DFT results

* MgLa2Zn (P4/mmm), Y_La center, 1 in 16: r2SCAN meta-GGA a 3.819 Å, c lattice constant 7.837 Å, mean dopant–neighbour distance over the 13 closest atoms 3.464 Å, atomic volume change ΔΩ/Ω_0 -0.948 %
* ZnIn3AsSe4 (P1): r2SCAN meta-GGA a 5.865 Å, unit-cell parameter b 7.154 Å, c lattice constant 7.196 Å
* ZrSn2SSe5 (Cm), N substituting for S, 16.7% N: r2SCAN+D3(BJ) a 13.86 Å, unit-cell parameter b 3.772 Å, c lattice constant 9.105 Å, mean dopant–neighbour distance over the 3 closest atoms 2.105 Å, atomic volume change ΔΩ/Ω_0 -1.416 %
* Fe2Ir4GaAl (P4/mmm), Ru substituting for Ir, 1 in 16: DFT (PBEsol) a 4.225 Å, c lattice constant 5.978 Å, mean dopant–neighbour distance over the 8 closest atoms 2.568 Å, atomic volume change ΔΩ/Ω_0 -0.155 %
* CuAs7PS7Br (P21/c): r2SCAN+D3(BJ) a 9.642 Å, unit-cell parameter b 13.34 Å, c lattice constant 13.75 Å, conventional unit cell angle β 96.41 degrees [measured: a = 9.63, b = 13.295, c = 13.738 Å (single crystal, 123 K, single-crystal X-ray diffraction, on the paper's own axes)]
* PtSbTe (P213): r2SCAN meta-GGA a 6.604 Å [measured: a = 6.48 Å]
* tetragonal BTO (P4mm): r2SCAN meta-GGA a 3.981 Å, c lattice constant 4.085 Å [measured: a = 3.995, c = 4.033 Å (tetragonal perovskite, powder, XRD Rietveld refinement)]
* molybdenum(VI) oxide-II, Te_Mo center, 1 in 8: r2SCAN+rVV10 a 3.845 Å, unit-cell parameter b 3.716 Å, c lattice constant 7.068 Å, mean dopant–neighbour distance over the 4 closest atoms 1.893 Å, atomic volume change ΔΩ/Ω_0 -0.779 %
* InAl5As6 (P-4m2), Ge substituting for Al (site 2 of 3), 20% Ge: r2SCAN meta-GGA a 4.098 Å, c lattice constant 17.16 Å, mean dopant–neighbour distance over the 4 closest atoms 2.496 Å, atomic volume change ΔΩ/Ω_0 1.263 %
* A-type Y2O3 (P-3m1), Ru substituting for Y, 1 in 12: r2SCAN meta-GGA a 3.621 Å, c lattice constant 5.862 Å, mean dopant–neighbour distance over the 7 closest atoms 2.330 Å, atomic volume change ΔΩ/Ω_0 -1.675 %
* ZrTi3N (Pm-3m): r2SCAN meta-GGA a 4.239 Å
* chalcopyrite ZnSiAs2, B substituting for Zn, 1 in 8: r2SCAN meta-GGA a 5.583 Å, c lattice constant 10.76 Å, mean dopant–neighbour distance over the 4 closest atoms 2.160 Å, atomic volume change ΔΩ/Ω_0 -2.458 %